We ran PBE0@PBE on Ba2BiNbO6 [Pmm2] and found that its calculated band gap is 3.33 eV. Experimentally, Ba2BiNbO6 (double perovskite, R-3) has a band gap of 2.8 eV (film, 300 K, UV-vis-NIR absorption).

We ran PBEsol+D3(BJ) on SnSiO4 [Cmmm] and found that its atomic volume is 10.0 Å³/atom.

When alpha-quartz SiO2 [P3221] (+3% uniaxial strain along [0001], other dimensions held) is calculated with DFT (PBEsol), the electron effective mass is 3.30 mₑ. Experiment gives SiO2 (amorphous) an electron mass of 0.5 m_e (film, tunnelling effective mass, thermally grown thin oxide, Fowler-Nordheim tunnelling).

We ran PET-OMAD-S (machine-learned potential) on NaAgSc2Te4 [P4/mmm] and found that its E_form is -0.84 eV atom⁻¹.

We ran DFT (PBEsol) on Li2ClBr [P3m1] and found that its static relative permittivity is 4.8.

When NbV3O8 [P2/m] is calculated with MACE-MPA-0 (machine-learned potential), the bulk modulus B_0 is 163 GPa.

When Mg2Zn3O5 [Cm] (+1% uniaxial strain along [100]) is calculated with HSE06@PBE, the calculated band gap is 3.46 eV. In the lab, Zn0.6Mg0.4O (alloy, wurtzite, P63mc) shows an optical gap of 4.35 eV (film, 298 K, approximate, excitonic absorption edge, barrier layers, optical transmittance).

We ran DFT (PBEsol) on Ba3TaTi2O9 [P4/mmm] (-2% biaxial strain in the (001) plane) and found that its calculated band gap is 0.00 eV.

We ran DFT (PBEsol) on Be3MgS2Se2 [R3m] and found that its E_form is -0.93 eV atom⁻¹.

We ran DFT (PBEsol) on Al5P3As2 [Cm] (remark: doubtful) and found that its electron effective mass is 0.32 mₑ.

We ran DFT (PBEsol) on Mn3InC [Pm-3m] (spins alternating (111) planes) and found that its atomic volume is 11.6 Å³/atom.

When K6ZnSe4 [P6_3mc] (-0.75% biaxial strain in the (0001) plane) is calculated with PET-OMat-S (machine-learned potential), the energy relative to the unstrained structure is 0.433 meV per atom and the mean in-plane stress (negative in compression) is -0.281 GPa.

We ran DFT (r2SCAN) on BaCaTi2O6 [P4/mmm] and found that its E_form is -3.42 eV atom⁻¹.

When TaN [P6_3/mmc] is calculated with DFT (PBE), the atomic volume is 10.9 Å³/atom. Measurements on it find a volume of 9.89 Å³/atom (diffraction).

We ran PBE+U on GdCoSb [Pnma] and found that its unit-cell parameter a is 7.316 Å, its b-axis length is 4.503 Å and its unit-cell parameter c is 7.556 Å.

When Nb2CSn MAX phase is calculated with WC, the calculated band gap is 0.00 eV. As measured, it has a band gap of 0 eV (a metal, no gap).